Relaxed structures from a DFT study of vanadium (V, which isn't a vacancy) on As's site in As2Se3 (C2/m)

They can include metastable forms and reference structures, such as a clean host or a free molecule. Learned potentials proposed many of the starting structures, and made any amorphous part.

A periodic cell (As19Se30V, charge -3, atomic moments summing to 2.5 μB), relaxed in r2SCAN+rVV10:
50
Lattice="-0.8078 0 9.4708 6.8407 -9.333 0.0162 6.8407 9.333 0.0162" pbc="T T T"
Se 5.089 -1.807 0.236
Se 5.092 1.866 0.232
Se 4.972 -5.628 0.388
Se 4.976 5.689 0.386
Se 11.708 0.031 0.456
As 2.822 -1.769 1.249
As 2.823 1.832 1.245
As 9.524 -3.768 1.375
As 9.345 0.03 1.373
As 9.517 3.829 1.378
Se 6.999 -3.95 2.694
Se 6.902 0.02 2.713
Se 6.995 4.007 2.691
Se 7.123 -7.486 2.754
Se 7.121 7.547 2.756
Se 3.485 -3.749 3.216
Se 10.05 -1.848 3.207
Se 3.523 0.028 3.227
Se 10.041 1.905 3.209
Se 3.491 3.806 3.218
As 7.754 -1.943 3.949
As 7.744 2.001 3.945
As 8.08 -5.661 4.097
As 1.265 0.03 4.059
As 8.075 5.72 4.096
As 5.054 -1.96 5.45
As 5.062 2.013 5.448
As 4.845 -5.686 5.478
As 11.619 0.034 5.507
As 4.842 5.746 5.47
Se 9.439 -3.683 6.338
Se 2.8 -1.816 6.339
Se 9.375 0.029 6.323
Se 2.807 1.873 6.338
Se 9.44 3.744 6.338
Se 5.801 0.026 6.737
Se 5.782 -7.513 6.832
Se 5.876 -3.843 6.772
Se 5.879 3.905 6.763
Se 5.78 7.571 6.824
V 3.53 0.029 8.01
As 3.394 -3.715 8.163
As 3.402 3.77 8.157
As 10.076 -1.807 8.257
As 10.074 1.865 8.261
Se 7.928 -5.666 9.117
Se 7.92 5.722 9.12
Se 7.779 -1.876 9.173
Se 1.2 0.029 9.16
Se 7.774 1.929 9.174

A periodic cell (As19Se30V, charge +2), relaxed in HSE06 with forces of up to 0.23 eV/Å left:
50
Lattice="-0.8078 0 9.4708 6.8407 -9.333 0.0162 6.8407 9.333 0.0162" pbc="T T T"
Se 5.046 -1.75 0.172
Se 5.046 1.754 0.167
Se 5.001 -5.624 0.299
Se 11.821 -0.001 0.327
Se 5.007 5.622 0.291
As 9.547 -3.663 1.282
As 2.842 -1.974 1.349
As 2.84 1.976 1.347
As 9.544 3.663 1.283
As 9.538 0.001 1.358
Se 7.15 -7.475 2.716
Se 7.038 -3.765 2.682
Se 7.018 -0.002 2.689
Se 7.032 3.762 2.68
Se 7.147 7.472 2.714
Se 3.422 -3.681 3.175
Se 10.215 -1.882 3.23
Se 10.21 1.882 3.225
Se 3.426 3.675 3.179
Se 3.495 -0.005 3.291
As 7.96 -1.89 4.026
As 7.954 1.887 4.023
As 8.013 -5.613 4.076
As 1.259 -0.002 4.088
As 8.007 5.61 4.071
As 4.842 -5.604 5.443
As 4.794 -1.866 5.41
As 11.654 0.003 5.432
As 4.795 1.861 5.41
As 4.839 5.605 5.437
Se 9.436 -3.772 6.332
Se 9.436 0.002 6.322
Se 9.439 3.775 6.338
Se 2.621 -1.777 6.443
Se 2.621 1.772 6.439
Se 5.793 -7.477 6.772
Se 5.797 -3.743 6.754
Se 5.793 3.742 6.752
Se 5.791 7.479 6.767
Se 5.579 -0.003 6.873
As 3.341 -3.813 8.144
As 3.347 3.812 8.14
As 10.184 -1.82 8.177
V 3.283 0 8.206
As 10.185 1.818 8.18
Se 1.226 -0.001 9.111
Se 7.913 -5.618 9.234
Se 7.882 -1.868 9.195
Se 7.882 1.859 9.195
Se 7.912 5.617 9.23

A periodic cell (As19Se30V, charge +2), relaxed in HSE06:
50
Lattice="-0.8078 0 9.4708 6.8407 -9.333 0.0162 6.8407 9.333 0.0162" pbc="T T T"
Se 5.04 -1.792 0.229
Se 5.04 1.804 0.224
Se 4.993 -5.628 0.296
Se 11.83 -0.004 0.323
Se 4.995 5.627 0.288
As 9.537 -3.699 1.304
As 2.818 -1.873 1.285
As 9.537 -0.001 1.337
As 2.816 1.877 1.281
As 9.536 3.7 1.305
Se 7.134 -7.488 2.706
Se 7.032 -3.769 2.671
Se 7.019 -0.002 2.659
Se 7.027 3.766 2.668
Se 7.129 7.483 2.705
Se 3.409 -3.683 3.19
Se 10.19 -1.904 3.207
Se 3.451 -0.005 3.23
Se 10.187 1.904 3.203
Se 3.41 3.673 3.19
As 7.938 -1.887 4.009
As 7.933 1.883 4.005
As 8.013 -5.62 4.064
As 1.217 -0.004 4.063
As 8.01 5.615 4.06
As 4.829 -1.882 5.432
As 11.679 0.004 5.449
As 4.832 1.879 5.432
As 4.849 -5.588 5.46
As 4.848 5.592 5.455
Se 9.457 -3.759 6.34
Se 9.454 0.004 6.299
Se 2.634 -1.8 6.409
Se 2.634 1.792 6.4
Se 9.459 3.763 6.352
Se 5.79 -7.473 6.797
Se 5.801 -3.736 6.805
Se 5.665 -0.002 6.841
Se 5.796 3.737 6.806
Se 5.786 7.476 6.796
V 3.395 0 8.1
As 3.352 -3.784 8.158
As 10.18 -1.837 8.178
As 10.183 1.835 8.185
As 3.357 3.782 8.153
Se 7.906 -5.674 9.225
Se 7.878 -1.874 9.216
Se 7.879 1.865 9.215
Se 7.908 5.67 9.219
Se 1.172 0.001 9.251

A periodic cell (As19Se30V, charge +1, net moment 1 μB), relaxed in HSE06:
50
Lattice="-0.8078 0 9.4708 6.8407 -9.333 0.0162 6.8407 9.333 0.0162" pbc="T T T"
Se 5.03 -1.812 0.192
Se 5.029 1.815 0.187
Se 4.994 -5.598 0.307
Se 11.819 -0.005 0.345
Se 4.999 5.595 0.295
As 9.557 -3.723 1.33
As 2.782 -1.843 1.291
As 9.539 -0.003 1.317
As 2.779 1.836 1.293
As 9.55 3.719 1.323
Se 7.134 -7.468 2.732
Se 7.054 -3.766 2.696
Se 7.012 -0.003 2.699
Se 7.042 3.759 2.689
Se 7.132 7.459 2.725
Se 10.215 -1.86 3.206
Se 3.474 -0.014 3.218
Se 10.21 1.865 3.197
Se 3.437 -3.756 3.252
Se 3.447 3.747 3.267
As 7.967 -1.884 4.024
As 7.96 1.88 4.018
As 8.053 -5.607 4.096
As 1.23 -0.007 4.05
As 8.045 5.598 4.086
As 4.807 -5.606 5.431
As 4.806 -1.905 5.406
As 4.805 1.898 5.402
As 4.795 5.601 5.417
As 11.676 0.001 5.461
Se 9.43 -3.714 6.34
Se 9.449 0.005 6.335
Se 9.438 3.714 6.347
Se 2.611 -1.814 6.383
Se 2.611 1.798 6.377
Se 5.782 -7.473 6.784
Se 5.779 -3.745 6.765
Se 5.635 -0.007 6.811
Se 5.777 3.741 6.751
Se 5.776 7.47 6.774
V 3.374 -0.005 8.053
As 3.346 -3.761 8.198
As 10.171 -1.862 8.175
As 10.172 1.85 8.18
As 3.349 3.751 8.197
Se 7.906 -5.651 9.229
Se 7.881 -1.909 9.204
Se 1.134 -0.002 9.245
Se 7.88 1.892 9.198
Se 7.901 5.645 9.216

A periodic cell (As19Se30V, net moment 2 μB), relaxed in HSE06:
50
Lattice="-0.8078 0 9.4708 6.8407 -9.333 0.0162 6.8407 9.333 0.0162" pbc="T T T"
Se 5.04 -1.8 0.208
Se 5.042 1.801 0.205
Se 5.002 -5.596 0.321
Se 11.81 0 0.349
Se 5.006 5.596 0.319
As 9.566 -3.736 1.334
As 2.779 -1.822 1.273
As 9.541 0.002 1.319
As 2.781 1.826 1.273
As 9.563 3.737 1.336
Se 7.13 -7.476 2.748
Se 7.054 -3.768 2.71
Se 7.014 -0.001 2.71
Se 7.051 3.766 2.71
Se 7.129 7.476 2.75
Se 10.223 -1.859 3.223
Se 3.49 -0.002 3.249
Se 10.221 1.856 3.22
Se 3.462 -3.765 3.273
Se 3.464 3.76 3.27
As 7.979 -1.882 4.035
As 7.977 1.879 4.034
As 8.068 -5.611 4.097
As 1.252 0 4.074
As 8.066 5.608 4.098
As 4.777 -5.614 5.396
As 4.792 -1.9 5.37
As 11.641 0 5.446
As 4.794 1.896 5.37
As 4.779 5.613 5.394
Se 9.423 -3.72 6.346
Se 9.421 3.718 6.348
Se 2.611 -1.813 6.37
Se 9.426 -0.001 6.359
Se 2.613 1.812 6.371
Se 5.778 -3.748 6.715
Se 5.779 3.746 6.714
Se 5.767 -7.478 6.759
Se 5.653 -0.002 6.773
Se 5.768 7.478 6.756
V 3.397 -0.001 8.031
As 3.374 -3.746 8.206
As 10.165 -1.859 8.179
As 10.164 1.857 8.178
As 3.378 3.744 8.201
Se 7.925 -5.646 9.215
Se 7.887 -1.894 9.201
Se 1.136 -0.001 9.223
Se 7.885 1.889 9.203
Se 7.922 5.643 9.216

A periodic cell (As19Se30V, charge -1, net moment 3 μB), relaxed in HSE06:
50
Lattice="-0.8078 0 9.4708 6.8407 -9.333 0.0162 6.8407 9.333 0.0162" pbc="T T T"
Se 4.999 -5.606 0.323
Se 5.037 -1.848 0.259
Se 5.037 1.848 0.259
Se 4.999 5.606 0.323
Se 11.808 0.001 0.356
As 9.562 -3.755 1.327
As 2.772 -1.81 1.271
As 9.536 0.002 1.305
As 2.773 1.811 1.272
As 9.562 3.757 1.328
Se 7.054 -3.772 2.721
Se 7.014 -0.001 2.707
Se 7.054 3.771 2.72
Se 7.125 -7.472 2.796
Se 7.124 7.47 2.796
Se 10.22 -1.856 3.219
Se 3.491 -0.001 3.234
Se 10.219 1.853 3.217
Se 3.464 -3.782 3.269
Se 3.465 3.779 3.268
As 7.979 -1.882 4.035
As 7.978 1.88 4.034
As 8.08 -5.606 4.125
As 1.262 -0.001 4.105
As 8.079 5.603 4.124
As 4.799 -1.9 5.336
As 4.8 1.899 5.337
As 4.772 -5.613 5.397
As 4.772 5.612 5.396
As 11.633 -0.001 5.452
Se 9.42 -3.703 6.342
Se 2.62 -1.86 6.313
Se 2.62 1.859 6.314
Se 9.42 3.703 6.343
Se 9.421 -0.001 6.353
Se 5.788 -3.745 6.707
Se 5.672 -0.001 6.712
Se 5.788 3.743 6.707
Se 5.766 -7.478 6.763
Se 5.766 7.476 6.761
V 3.405 0 8.022
As 3.392 -3.699 8.211
As 10.161 -1.875 8.181
As 10.161 1.872 8.179
As 3.39 3.696 8.209
Se 7.923 -5.648 9.197
Se 7.881 -1.893 9.195
Se 7.881 1.889 9.196
Se 7.923 5.644 9.197
Se 1.098 -0.002 9.264

A periodic cell (As19Se30V, charge -2, net moment 2 μB), relaxed in HSE06:
50
Lattice="-0.8078 0 9.4708 6.8407 -9.333 0.0162 6.8407 9.333 0.0162" pbc="T T T"
Se 5.062 -1.81 0.138
Se 5.043 1.799 0.154
Se 5.014 -5.555 0.32
Se 11.831 -0.031 0.343
Se 5.026 5.66 0.322
As 9.604 -3.712 1.216
As 2.793 -1.89 1.188
As 2.831 1.829 1.335
As 9.629 0.118 1.492
As 9.654 3.566 1.482
Se 6.977 -0.028 2.739
Se 6.988 3.774 2.745
Se 7.268 -7.469 2.823
Se 7.106 -3.774 2.838
Se 7.225 7.46 2.836
Se 10.368 1.858 3.051
Se 3.631 0.001 3.234
Se 3.512 -3.828 3.332
Se 10.255 -1.784 3.298
Se 3.602 3.758 3.29
As 8.023 -1.871 4.112
As 1.415 -0.002 4.124
As 8.224 -5.616 4.193
As 7.305 1.88 4.231
As 8.114 5.575 4.162
As 4.941 1.9 5.098
As 4.78 -1.935 5.306
As 4.76 5.607 5.339
As 4.749 -5.62 5.441
As 11.596 -0.003 5.495
Se 9.409 -3.709 6.265
Se 2.597 -1.837 6.266
Se 9.388 0.035 6.419
Se 9.388 3.687 6.392
Se 2.402 1.765 6.561
Se 5.772 3.717 6.609
Se 5.794 -3.772 6.686
Se 5.561 -0.007 6.696
Se 5.778 7.479 6.726
Se 5.75 -7.485 6.801
V 3.312 0.005 7.986
As 3.289 3.544 8.043
As 3.345 -3.78 8.215
As 10.151 1.84 8.177
As 10.183 -1.881 8.262
Se 7.908 5.756 9.136
Se 7.893 -1.994 9.163
Se 7.897 1.885 9.246
Se 7.925 -5.645 9.262
Se 1.135 -0.004 9.312

A periodic cell (As19Se30V, charge -3, net moment 3 μB), relaxed in HSE06 with forces of up to 0.11 eV/Å left:
50
Lattice="-0.8078 0 9.4708 6.8407 -9.333 0.0162 6.8407 9.333 0.0162" pbc="T T T"
Se 5.043 1.831 0.144
Se 5.047 -1.857 0.207
Se 5.002 -5.578 0.314
Se 11.825 -0.009 0.318
Se 5.031 5.7 0.355
As 9.599 -3.741 1.244
As 2.777 -1.861 1.201
As 2.834 1.82 1.294
As 9.614 0.133 1.493
As 9.645 3.584 1.482
Se 7.014 -0.013 2.735
Se 7.112 -3.768 2.839
Se 7.012 3.788 2.767
Se 7.268 -7.479 2.877
Se 7.192 7.48 2.888
Se 10.394 1.869 3.04
Se 3.662 -0.017 3.207
Se 3.511 -3.828 3.32
Se 10.264 -1.776 3.317
Se 3.609 3.761 3.284
As 8.02 -1.887 4.108
As 1.458 0.001 4.135
As 8.264 -5.635 4.233
As 7.359 1.876 4.245
As 8.125 5.588 4.179
As 4.993 1.87 5.088
As 4.824 -1.942 5.283
As 4.727 5.602 5.32
As 4.71 -5.623 5.441
As 11.538 -0.012 5.483
Se 2.646 -1.85 6.242
Se 9.381 -3.697 6.252
Se 9.34 0.03 6.414
Se 9.352 3.702 6.385
Se 2.334 1.824 6.514
Se 5.653 -0.014 6.642
Se 5.742 3.701 6.611
Se 5.806 -3.787 6.678
Se 5.762 7.478 6.701
Se 5.687 -7.486 6.804
V 3.403 -0.031 7.979
As 3.257 3.509 7.965
As 3.355 -3.755 8.24
As 10.117 1.833 8.162
As 10.185 -1.894 8.302
Se 7.911 5.763 9.13
Se 7.889 -1.996 9.191
Se 7.91 -5.636 9.285
Se 1.142 0.003 9.291
Se 7.858 1.881 9.268

A periodic cell (As19Se30V, charge +2), relaxed in DD-RSH-CAM with forces of up to 0.11 eV/Å left:
50
Lattice="-0.8078 0 9.4708 6.8407 -9.333 0.0162 6.8407 9.333 0.0162" pbc="T T T"
Se 5.04 -1.735 0.156
Se 5.041 1.738 0.151
Se 5.008 -5.624 0.296
Se 11.829 -0.001 0.328
Se 5.014 5.622 0.289
As 9.543 -3.676 1.292
As 9.538 3.674 1.292
As 2.825 -1.95 1.359
As 9.536 0.002 1.353
As 2.824 1.952 1.356
Se 7.17 -7.477 2.709
Se 7.04 -3.762 2.69
Se 7.021 -0.003 2.695
Se 7.033 3.76 2.687
Se 7.165 7.474 2.707
Se 3.434 -3.692 3.195
Se 10.218 -1.881 3.234
Se 10.213 1.881 3.229
Se 3.439 3.685 3.198
Se 3.511 -0.004 3.299
As 7.963 -1.887 4.042
As 7.956 1.884 4.038
As 8.023 -5.608 4.085
As 1.266 -0.003 4.089
As 8.016 5.605 4.082
As 4.838 -5.608 5.422
As 4.79 -1.876 5.394
As 11.65 0.002 5.411
As 4.792 1.871 5.393
As 4.834 5.61 5.415
Se 9.434 -3.762 6.327
Se 9.433 0.002 6.318
Se 9.436 3.764 6.332
Se 2.615 -1.766 6.443
Se 2.616 1.762 6.439
Se 5.781 3.742 6.75
Se 5.779 -7.477 6.77
Se 5.784 -3.742 6.753
Se 5.777 7.479 6.764
Se 5.561 -0.003 6.869
As 3.346 -3.805 8.145
As 3.351 3.806 8.141
As 10.182 -1.822 8.177
V 3.306 0 8.182
As 10.182 1.822 8.179
Se 1.255 -0.001 9.122
Se 7.908 -5.631 9.244
Se 7.872 -1.87 9.198
Se 7.87 1.861 9.196
Se 7.908 5.631 9.239

A periodic cell (As19Se30V, charge +2), relaxed in DD-RSH-CAM:
50
Lattice="-0.8078 0 9.4708 6.8407 -9.333 0.0162 6.8407 9.333 0.0162" pbc="T T T"
Se 5.053 -1.818 0.227
Se 5.057 1.83 0.222
Se 5.01 -5.628 0.29
Se 11.838 -0.006 0.312
Se 5.012 5.623 0.279
As 9.542 -3.72 1.317
As 2.791 -1.853 1.288
As 9.537 -0.002 1.333
As 2.795 1.858 1.283
As 9.544 3.718 1.323
Se 7.134 -7.482 2.705
Se 7.056 -3.771 2.659
Se 7.036 -0.003 2.659
Se 7.051 3.767 2.657
Se 7.124 7.476 2.705
Se 3.434 -3.717 3.216
Se 10.21 -1.884 3.221
Se 3.465 -0.004 3.241
Se 10.204 1.881 3.22
Se 3.436 3.707 3.211
As 7.953 -1.888 4.02
As 7.945 1.881 4.018
As 8.031 -5.614 4.077
As 1.216 -0.004 4.062
As 8.024 5.609 4.073
As 4.827 -5.593 5.435
As 4.811 -1.891 5.417
As 11.673 0.006 5.438
As 4.819 1.887 5.417
As 4.832 5.602 5.433
Se 9.446 -3.746 6.329
Se 9.44 0.001 6.302
Se 9.443 3.749 6.347
Se 2.606 -1.823 6.394
Se 2.61 1.813 6.377
Se 5.775 -7.47 6.798
Se 5.778 -3.738 6.803
Se 5.676 -0.003 6.82
Se 5.773 3.737 6.809
Se 5.769 7.478 6.8
V 3.395 0.002 8.071
As 3.369 -3.76 8.175
As 10.181 -1.845 8.169
As 10.186 1.847 8.176
As 3.378 3.763 8.166
Se 7.901 -5.66 9.241
Se 7.874 -1.878 9.227
Se 7.877 1.87 9.229
Se 7.902 5.652 9.232
Se 1.122 0.003 9.252

A periodic cell (As19Se30V, charge +1, net moment 1 μB), relaxed in DD-RSH-CAM:
50
Lattice="-0.8078 0 9.4708 6.8407 -9.333 0.0162 6.8407 9.333 0.0162" pbc="T T T"
Se 5.041 -1.824 0.197
Se 5.043 1.822 0.193
Se 5.004 -5.606 0.303
Se 11.826 -0.003 0.342
Se 5.008 5.602 0.295
As 9.555 -3.726 1.334
As 2.774 -1.843 1.296
As 9.53 -0.002 1.319
As 2.773 1.837 1.297
As 9.55 3.723 1.332
Se 7.134 -7.467 2.73
Se 7.061 -3.77 2.686
Se 7.016 -0.004 2.689
Se 7.052 3.762 2.68
Se 7.13 7.46 2.728
Se 10.22 -1.858 3.221
Se 3.48 -0.01 3.244
Se 10.215 1.857 3.213
Se 3.45 -3.758 3.256
Se 3.459 3.749 3.267
As 7.966 -1.885 4.033
As 7.959 1.879 4.028
As 8.058 -5.609 4.103
As 1.226 -0.005 4.065
As 8.05 5.599 4.096
As 4.8 -5.606 5.413
As 4.792 -1.908 5.388
As 11.676 0 5.445
As 4.792 1.901 5.386
As 4.789 5.601 5.401
Se 9.422 -3.713 6.337
Se 9.446 0.002 6.327
Se 9.428 3.711 6.341
Se 2.594 -1.821 6.378
Se 2.595 1.808 6.375
Se 5.772 -7.471 6.786
Se 5.775 -3.746 6.76
Se 5.638 -0.006 6.796
Se 5.773 3.742 6.752
Se 5.766 7.467 6.778
V 3.382 -0.004 8.055
As 3.362 -3.758 8.193
As 10.175 -1.858 8.175
As 10.175 1.85 8.178
As 3.366 3.749 8.191
Se 7.909 -5.644 9.234
Se 7.873 -1.906 9.207
Se 1.125 -0.002 9.244
Se 7.872 1.889 9.203
Se 7.905 5.636 9.225

A periodic cell (As19Se30V, net moment 2 μB), relaxed in DD-RSH-CAM:
50
Lattice="-0.8078 0 9.4708 6.8407 -9.333 0.0162 6.8407 9.333 0.0162" pbc="T T T"
Se 5.059 -1.817 0.216
Se 5.06 1.816 0.214
Se 5.01 -5.605 0.321
Se 11.815 0 0.347
Se 5.013 5.605 0.319
As 9.563 -3.733 1.333
As 2.782 -1.83 1.276
As 9.536 0.001 1.321
As 2.784 1.834 1.276
As 9.559 3.734 1.335
Se 7.138 -7.474 2.746
Se 7.058 -3.769 2.707
Se 7.02 -0.001 2.709
Se 7.055 3.767 2.707
Se 7.136 7.473 2.748
Se 10.229 -1.861 3.228
Se 10.228 1.858 3.226
Se 3.471 -3.762 3.276
Se 3.5 -0.002 3.253
Se 3.473 3.757 3.274
As 7.98 -1.884 4.044
As 7.978 1.881 4.043
As 8.069 -5.61 4.108
As 1.256 -0.001 4.083
As 8.068 5.607 4.109
As 4.772 -5.615 5.383
As 4.777 -1.9 5.367
As 11.639 0 5.434
As 4.78 1.895 5.368
As 4.773 5.615 5.381
Se 9.414 -3.718 6.338
Se 9.412 3.716 6.34
Se 2.589 -1.829 6.361
Se 9.422 -0.001 6.351
Se 2.59 1.828 6.361
Se 5.771 -3.749 6.715
Se 5.772 3.747 6.715
Se 5.761 -7.477 6.76
Se 5.66 -0.002 6.773
Se 5.762 7.477 6.756
V 3.397 -0.001 8.039
As 3.383 -3.749 8.203
As 10.171 -1.858 8.176
As 10.169 1.856 8.176
As 3.386 3.747 8.198
Se 7.921 -5.644 9.215
Se 7.88 -1.892 9.203
Se 1.127 -0.001 9.225
Se 7.878 1.888 9.205
Se 7.918 5.641 9.215

A periodic cell (As19Se30V, charge -1, net moment 3 μB), relaxed in DD-RSH-CAM:
50
Lattice="-0.8078 0 9.4708 6.8407 -9.333 0.0162 6.8407 9.333 0.0162" pbc="T T T"
Se 5.005 -5.611 0.316
Se 5.04 -1.862 0.258
Se 11.811 0 0.347
Se 5.04 1.862 0.258
Se 5.005 5.611 0.317
As 9.557 -3.749 1.33
As 2.766 -1.815 1.285
As 9.532 0.002 1.303
As 2.766 1.816 1.285
As 9.556 3.75 1.33
Se 7.059 -3.776 2.722
Se 7.027 -0.001 2.711
Se 7.059 3.775 2.721
Se 7.133 -7.467 2.806
Se 7.133 7.465 2.806
Se 10.231 -1.854 3.223
Se 3.511 -0.001 3.248
Se 10.231 1.851 3.221
Se 3.475 -3.787 3.269
Se 3.475 3.783 3.268
As 7.985 -1.885 4.043
As 7.984 1.883 4.042
As 8.089 -5.604 4.145
As 1.273 -0.001 4.116
As 8.089 5.602 4.145
As 4.785 -1.906 5.313
As 4.786 1.905 5.314
As 4.761 -5.603 5.39
As 11.64 -0.001 5.443
As 4.761 5.602 5.389
Se 9.403 -3.7 6.334
Se 2.602 -1.855 6.307
Se 9.418 -0.001 6.337
Se 2.602 1.854 6.307
Se 9.403 3.698 6.336
Se 5.788 -3.738 6.707
Se 5.661 -0.001 6.687
Se 5.787 3.737 6.707
Se 5.766 -7.472 6.761
Se 5.767 7.471 6.759
V 3.397 -0.001 8.037
As 3.399 -3.71 8.206
As 10.169 -1.877 8.173
As 10.169 1.874 8.172
As 3.398 3.708 8.204
Se 7.919 -5.653 9.205
Se 7.875 -1.89 9.193
Se 7.874 1.887 9.192
Se 7.919 5.649 9.205
Se 1.082 -0.002 9.283

A periodic cell (As19Se30V, charge -2, net moment 2 μB), relaxed in DD-RSH-CAM:
50
Lattice="-0.8078 0 9.4708 6.8407 -9.333 0.0162 6.8407 9.333 0.0162" pbc="T T T"
Se 5.063 -1.876 0.221
Se 5.069 1.837 0.19
Se 5.006 -5.597 0.345
Se 5.023 5.653 0.306
Se 11.816 -0.02 0.375
As 9.586 -3.725 1.219
As 2.778 -1.87 1.206
As 2.825 1.813 1.317
As 9.588 0.107 1.47
As 9.62 3.588 1.481
Se 6.954 -0.021 2.718
Se 6.98 3.782 2.721
Se 7.249 -7.463 2.842
Se 7.106 -3.779 2.808
Se 7.195 7.462 2.871
Se 10.259 1.853 3.11
Se 3.509 -3.848 3.333
Se 10.252 -1.796 3.286
Se 3.618 0.007 3.255
Se 3.59 3.767 3.315
As 8.012 -1.89 4.107
As 8.203 -5.609 4.216
As 1.387 -0.003 4.155
As 7.373 1.883 4.17
As 8.115 5.586 4.191
As 4.88 1.896 5.151
As 4.788 -1.934 5.277
As 4.74 5.61 5.329
As 4.764 -5.612 5.426
As 11.626 -0.005 5.48
Se 2.599 -1.878 6.243
Se 9.39 -3.688 6.277
Se 9.401 0.03 6.387
Se 2.534 1.841 6.396
Se 9.396 3.672 6.377
Se 5.648 -0.011 6.637
Se 5.771 3.718 6.623
Se 5.801 -3.76 6.689
Se 5.771 7.471 6.742
Se 5.768 -7.488 6.809
V 3.387 -0.028 7.995
As 3.348 3.585 8.072
As 3.37 -3.765 8.238
As 10.177 -1.867 8.244
As 10.157 1.849 8.176
Se 7.934 -5.669 9.218
Se 7.88 -1.974 9.174
Se 7.884 1.881 9.233
Se 7.913 5.739 9.152
Se 1.101 0.005 9.325

A periodic cell (As19Se30V, charge -3, net moment 3 μB), relaxed in DD-RSH-CAM:
50
Lattice="-0.8078 0 9.4708 6.8407 -9.333 0.0162 6.8407 9.333 0.0162" pbc="T T T"
Se 5.071 -1.873 0.22
Se 5.057 1.854 0.164
Se 5.009 -5.591 0.306
Se 11.838 0 0.317
Se 5.036 5.685 0.338
As 2.783 -1.853 1.206
As 9.597 -3.732 1.254
As 2.828 1.821 1.297
As 9.603 0.13 1.485
As 9.633 3.582 1.48
Se 7.014 -0.01 2.721
Se 7.011 3.787 2.747
Se 7.127 -3.766 2.838
Se 7.28 -7.482 2.884
Se 7.212 7.481 2.889
Se 10.393 1.867 3.046
Se 3.673 -0.016 3.214
Se 3.522 -3.822 3.32
Se 10.281 -1.778 3.316
Se 3.62 3.757 3.289
As 8.03 -1.886 4.117
As 1.465 0.003 4.162
As 7.364 1.878 4.242
As 8.128 5.581 4.192
As 8.27 -5.639 4.257
As 4.964 1.861 5.083
As 4.814 -1.933 5.272
As 4.722 5.601 5.298
As 4.702 -5.627 5.422
As 11.538 -0.013 5.465
Se 2.63 -1.863 6.234
Se 9.373 -3.704 6.252
Se 9.336 0.023 6.402
Se 9.342 3.704 6.383
Se 2.308 1.837 6.501
Se 5.678 -0.015 6.63
Se 5.718 3.699 6.614
Se 5.792 -3.787 6.674
Se 5.746 7.478 6.705
Se 5.674 -7.486 6.811
V 3.405 -0.026 7.987
As 3.267 3.513 7.97
As 3.362 -3.758 8.238
As 10.129 1.834 8.153
As 10.192 -1.881 8.297
Se 7.907 5.757 9.144
Se 7.884 -1.986 9.196
Se 7.906 -5.636 9.297
Se 1.116 0.009 9.299
Se 7.854 1.877 9.273

A periodic cell (As19Se30V, charge -2, net moment 2 μB), relaxed in HSE06:
50
Lattice="-0.8078 0 9.4708 6.8407 -9.333 0.0162 6.8407 9.333 0.0162" pbc="T T T"
Se 5.06 1.797 0.142
Se 5.058 -1.816 0.152
Se 4.998 -5.549 0.335
Se 5.06 5.656 0.324
Se 11.834 -0.029 0.365
As 9.634 -3.717 1.215
As 2.79 -1.889 1.215
As 2.839 1.824 1.327
As 9.648 0.112 1.493
As 9.644 3.563 1.464
Se 6.949 -0.04 2.729
Se 6.95 3.766 2.718
Se 7.289 -7.451 2.816
Se 7.126 -3.776 2.844
Se 7.218 7.478 2.829
Se 10.349 1.863 3.05
Se 3.481 -3.844 3.32
Se 10.254 -1.759 3.303
Se 3.632 -0.007 3.256
Se 3.631 3.762 3.325
As 8.016 -1.861 4.113
As 1.409 0.001 4.136
As 8.087 5.571 4.143
As 8.232 -5.607 4.205
As 7.267 1.877 4.211
As 4.89 1.895 5.088
As 4.758 -1.927 5.311
As 4.757 5.602 5.326
As 4.769 -5.626 5.448
As 11.625 0.006 5.49
Se 9.418 -3.704 6.266
Se 2.57 -1.844 6.263
Se 9.403 0.037 6.413
Se 9.392 3.675 6.388
Se 2.406 1.766 6.554
Se 5.755 3.708 6.596
Se 5.779 -3.771 6.702
Se 5.561 -0.019 6.685
Se 5.794 7.501 6.727
Se 5.759 -7.474 6.808
V 3.323 -0.005 7.985
As 3.316 3.53 8.032
As 10.11 1.844 8.134
As 3.344 -3.769 8.243
As 10.225 -1.875 8.277
Se 7.923 -2.012 9.164
Se 7.89 1.88 9.213
Se 7.894 5.768 9.156
Se 7.949 -5.658 9.277
Se 1.137 0.002 9.325

A periodic cell (As19Se30V, charge -2, net moment 2 μB), relaxed in DD-RSH-CAM:
50
Lattice="-0.8078 0 9.4708 6.8407 -9.333 0.0162 6.8407 9.333 0.0162" pbc="T T T"
Se 5.071 -1.818 0.155
Se 5.062 1.805 0.161
Se 5.025 -5.567 0.31
Se 11.844 -0.025 0.332
Se 5.038 5.653 0.317
As 9.606 -3.713 1.229
As 2.782 -1.876 1.2
As 2.822 1.831 1.343
As 9.628 0.118 1.491
As 9.65 3.566 1.469
Se 6.993 -0.032 2.733
Se 6.994 3.769 2.734
Se 7.283 -7.471 2.815
Se 7.118 -3.768 2.835
Se 7.217 7.468 2.838
Se 10.375 1.865 3.06
Se 3.642 -0.001 3.234
Se 3.517 -3.82 3.335
Se 10.276 -1.781 3.307
Se 3.611 3.751 3.284
As 8.034 -1.873 4.123
As 1.42 0.002 4.14
As 8.229 -5.612 4.206
As 7.33 1.874 4.231
As 8.111 5.575 4.165
As 4.924 1.891 5.087
As 4.772 -1.931 5.301
As 4.752 5.595 5.332
As 4.736 -5.621 5.425
As 11.587 -0.007 5.477
Se 9.391 -3.717 6.263
Se 2.583 -1.825 6.278
Se 9.37 0.029 6.411
Se 9.366 3.692 6.388
Se 2.351 1.789 6.546
Se 5.749 3.705 6.616
Se 5.785 -3.776 6.688
Se 5.607 -0.005 6.67
Se 5.771 7.479 6.724
Se 5.725 -7.482 6.801
V 3.352 0.007 7.997
As 3.279 3.536 8.04
As 3.352 -3.792 8.213
As 10.149 1.83 8.158
As 10.197 -1.878 8.262
Se 7.902 5.746 9.149
Se 7.897 -1.981 9.176
Se 7.912 -5.64 9.289
Se 1.128 0.006 9.303
Se 7.887 1.884 9.254
